Calculated properties

At the r²SCAN level, Cu2AlGaS4 in I-4 shows an atomic volume of 18 Å3/atom.

At the r²SCAN level, the (11-20) surface of Mg3SSeTe in P3m1 (6.4 Å film) shows a computed E_gap of 2.9 eV.

According to PBE, the (001) surface of ZrPtSi in Pnma (7.6 Å film) has a computed E_gap of 0.0 eV.

Experimentally, CrSi2 (P6222) has a volume of 12.02 Å³/atom (diffraction). According to PBE, C40 CrSi2 in P6222 has an atomic volume of 12 Å3/atom.

According to LDA (VWN), trigonal ordered Ge0.75Si0.25 in P3m1 has a computed highest occupied to lowest unoccupied eigenvalue gap of 0.000 eV.

According to PBEsol, the (111) facet of Cu3Au-type LiAu3 (slab thickness = 4.6 Å) has an average nearest-neighbor distance of 2.794 Å, a slab thickness between the outermost nuclei of 2.393 Å and a shortest interatomic contact of 2.787 Å.

According to PBE, As at the Se position (As_Se) in rhombohedral Pb4S2SeTe in R3m (1/4 substitution) has a unit-cell edge length a of 4.360 Å, a lattice parameter c of 43.02 Å, an average distance from the dopant site to its 6 nearest neighbors of 3.015 Å and an atomic volume change ΔΩ/Ω0 of -0.846 %.

According to PBEsol, the (010) surface of PtPdSe4 in P21/c (5.9 Å film) has a γ_surf of 0.4 J/m².